{"compound": "α-strontium metatantalate", "method": "evGW0@r²SCAN", "calculated largest energy gap near the Fermi level [eV]": 5.108, "calculated energy gap between occupied and unoccupied states [eV]": 5.108, "observed": "band gap 4.4 eV (powder, diffuse-reflection absorption spectroscopy)"}
{"compound": "Cd₃HgZn₄S₈", "space_group": "#6", "system": "neutral point defect Fᵢ, 32 atoms/cell", "method": "DFT-r2SCAN", "calculated largest energy gap near the Fermi level [eV]": 1.631, "calculated energy gap between occupied and unoccupied states [eV]": 0.000}
{"compound": "Cd₃Se₂Te", "space_group": "#44", "system": "point defect S_Se, sublattice concentration 1/10", "method": "DFT-HSE06", "calculated largest energy gap near the Fermi level [eV]": 1.318, "calculated energy gap between occupied and unoccupied states [eV]": 1.318}
{"compound": "trigonal Rb₂LiCrBr₆", "space_group": "P-3m1", "system": "K atom occupying a Rb lattice site, on 1 of 6 sublattice sites", "method": "r²SCANh", "calculated largest energy gap near the Fermi level [eV]": 2.855, "calculated energy gap between occupied and unoccupied states [eV]": 2.855, "total spin magnetic moment of the cell [Bohr magnetons]": 9, "largest local spin magnetic moment μ_spin [Bohr magnetons]": 2.994}
{"compound": "Mg₂ZnS₂Se", "space_group": "#36", "system": "point defect Cu_Zn, sublattice concentration 1/8", "method": "HISS", "calculated largest energy gap near the Fermi level [eV]": 2.416, "calculated energy gap between occupied and unoccupied states [eV]": 1.850, "total spin magnetic moment of the cell [Bohr magnetons]": 1, "largest local spin magnetic moment μ_spin [Bohr magnetons]": 0.560}
{"compound": "Ta₂W₂MoS₁₀", "system": "2D sheet", "method": "DFT-HSE06", "calculated largest energy gap near the Fermi level [eV]": 1.435, "calculated energy gap between occupied and unoccupied states [eV]": 0.547}
{"compound": "Tl₂PbHfS₄", "space_group": "#15", "system": "neutral point defect Pb_Tl, 32 atoms/cell", "method": "DFT-HSE06", "calculated largest energy gap near the Fermi level [eV]": 1.171, "calculated energy gap between occupied and unoccupied states [eV]": 0.000}
{"compound": "potassium tetrafluoroargentate(III)", "space_group": "#140", "system": "point defect Au_Ag, sublattice concentration 1/4", "method": "DFT-r2SCAN", "remark": "doubtful", "calculated largest energy gap near the Fermi level [eV]": 2.855}
{"compound": "Mg2Cd2HgS5", "space_group": "P1", "method": "RS-DDH", "calculated largest energy gap near the Fermi level [eV]": 2.584, "calculated energy gap between occupied and unoccupied states [eV]": 2.584}
{"compound": "Li₄Ca₂MgSi₂N₆", "space_group": "#12", "system": "point defect Pb_Li, sublattice concentration 1/12", "method": "DFT-HSE06", "calculated largest energy gap near the Fermi level [eV]": 1.070, "calculated energy gap between occupied and unoccupied states [eV]": 1.070, "total spin magnetic moment of the cell [Bohr magnetons]": 1, "largest local spin magnetic moment μ_spin [Bohr magnetons]": 0.135}
{"compound": "molybdenum triiodide", "space_group": "#59", "system": "neutral point defect Moᵢ, 32 atoms/cell", "method": "DFT-HSE06", "calculated largest energy gap near the Fermi level [eV]": 1.747, "calculated energy gap between occupied and unoccupied states [eV]": 1.747, "total spin magnetic moment of the cell [Bohr magnetons]": 0.000, "largest local spin magnetic moment μ_spin [Bohr magnetons]": 2.394}
{"compound": "KHgC₃N₃S₃", "space_group": "#11", "method": "DFT-HSE06", "calculated largest energy gap near the Fermi level [eV]": 3.277, "calculated energy gap between occupied and unoccupied states [eV]": 3.277}
{"compound": "AlSeI", "space_group": "#12", "method": "HISS", "calculated largest energy gap near the Fermi level [eV]": 3.104, "calculated energy gap between occupied and unoccupied states [eV]": 3.104}
{"compound": "In₄AlP₂As₃", "space_group": "#1", "system": "point defect Sn_In (site 2 of 4), sublattice concentration 1/12", "method": "DFT-HSE06", "calculated largest energy gap near the Fermi level [eV]": 0.770, "calculated energy gap between occupied and unoccupied states [eV]": 0.000}
{"compound": "Ga5Al2N7", "space_group": "R3m", "system": "In substituting for Ga (site 1 of 5), 20% In", "method": "DFT-HSE06", "calculated largest energy gap near the Fermi level [eV]": 2.215, "calculated energy gap between occupied and unoccupied states [eV]": 2.215}
{"compound": "Li₃HTeO₄", "space_group": "#11", "system": "neutral point defect V_Te, 36 atoms/cell", "method": "DFT (LDA)", "remark": "doubtful", "calculated largest energy gap near the Fermi level [eV]": 1.476}
{"compound": "trirutile-type nickel tantalate", "system": "point defect Sb_Ta, sublattice concentration 1/8", "method": "DFT-HSE06", "calculated largest energy gap near the Fermi level [eV]": 4.468, "calculated energy gap between occupied and unoccupied states [eV]": 4.468, "total spin magnetic moment of the cell [Bohr magnetons]": 8, "largest local spin magnetic moment μ_spin [Bohr magnetons]": 1.760}
{"compound": "BaH₂TeO₂F₄", "space_group": "#31", "method": "DFT-HSE06", "calculated largest energy gap near the Fermi level [eV]": 6.487, "calculated energy gap between occupied and unoccupied states [eV]": 6.487, "observed": "optical gap 5.9 eV"}
{"compound": "InGa₂As₂Sb", "space_group": "#119", "system": "point defect Be_Ga, sublattice concentration 1/10", "method": "DFT-HSE06", "calculated largest energy gap near the Fermi level [eV]": 0.487, "calculated energy gap between occupied and unoccupied states [eV]": 0.000}
{"compound": "IGZO", "space_group": "#160", "system": "point defect Ca_Ga, sublattice concentration 1/7", "method": "DFT-r2SCAN", "remark": "doubtful: the moment doesn't fit the electron count, so bands are partly filled on this k-mesh", "calculated largest energy gap near the Fermi level [eV]": 1.986, "calculated energy gap between occupied and unoccupied states [eV]": 0.000, "observed": "undoped InGaZnO4 (R-3m): band gap 3.5 eV (single crystal)"}
{"compound": "MgZn₃S₂Te₂", "space_group": "#6", "system": "neutral point defect V_Te (next to 1 Mg and 3 Zn), 32 atoms/cell", "method": "DD-r²SCANH", "calculated largest energy gap near the Fermi level [eV]": 2.629, "calculated energy gap between occupied and unoccupied states [eV]": 2.629}
{"compound": "ZrSnSe₄", "system": "2D sheet", "method": "HISS", "calculated largest energy gap near the Fermi level [eV]": 1.873, "calculated energy gap between occupied and unoccupied states [eV]": 1.873}
{"compound": "Zr₂TiSiO₈", "space_group": "#35", "system": "point defect Hf_Zr (site 1 of 2), sublattice concentration 1/8", "method": "HSEsol", "calculated largest energy gap near the Fermi level [eV]": 3.858, "calculated energy gap between occupied and unoccupied states [eV]": 3.858}
{"compound": "Ag₂SnGeBr₆", "space_group": "#146", "system": "point defect I_Br (site 1 of 2), sublattice concentration 1/18", "method": "M06-2X", "calculated largest energy gap near the Fermi level [eV]": 5.760, "calculated energy gap between occupied and unoccupied states [eV]": 5.760}
{"compound": "chalcopyrite cadmium tin arsenide", "system": "point defect Si_Sn, sublattice concentration 1/10", "method": "DFT-HSE06", "calculated largest energy gap near the Fermi level [eV]": 0.437, "calculated energy gap between occupied and unoccupied states [eV]": 0.437, "observed": "undoped CdSnAs2 (chalcopyrite, I-42d): band gap 0.26 eV"}
{"compound": "RbLiCl₂", "space_group": "#129", "method": "GW (G0W0@r²SCAN)", "calculated largest energy gap near the Fermi level [eV]": 7.681, "calculated energy gap between occupied and unoccupied states [eV]": 7.681}
{"compound": "Ga₅P₂AsSb₂", "space_group": "#5", "system": "point defect Ge_P (site 1 of 2), sublattice concentration 1/6", "method": "DFT-HSE06", "calculated largest energy gap near the Fermi level [eV]": 0.760, "calculated energy gap between occupied and unoccupied states [eV]": 0.000}
{"compound": "TiSi3O8", "space_group": "P3", "method": "SOGGA", "calculated largest energy gap near the Fermi level [eV]": 4.393, "calculated energy gap between occupied and unoccupied states [eV]": 4.393}
{"compound": "sulvanite Cu₃NbTe₄", "system": "point defect Ge_Nb, sublattice concentration 1/4", "method": "DFT-HSE06", "calculated largest energy gap near the Fermi level [eV]": 1.022, "calculated energy gap between occupied and unoccupied states [eV]": 0.000}
{"compound": "Mg2FeH6", "space_group": "Fm-3m", "system": "neutral H vacancy, 36-atom cell", "method": "DFT-r2SCAN", "calculated largest energy gap near the Fermi level [eV]": 1.053, "calculated energy gap between occupied and unoccupied states [eV]": 1.053}
{"compound": "K₂BaThS₄", "space_group": "#10", "system": "neutral point defect Krᵢ, 32 atoms/cell", "method": "OFR2", "calculated largest energy gap near the Fermi level [eV]": 2.472, "calculated energy gap between occupied and unoccupied states [eV]": 2.472}
{"compound": "V₂CrGaO₆", "space_group": "#146", "system": "neutral point defect Vac_V (site 2 of 2), 40 atoms/cell", "method": "HISS", "calculated largest energy gap near the Fermi level [eV]": 3.360, "calculated energy gap between occupied and unoccupied states [eV]": 3.360, "total spin magnetic moment of the cell [Bohr magnetons]": 1, "largest local spin magnetic moment μ_spin [Bohr magnetons]": 2.587}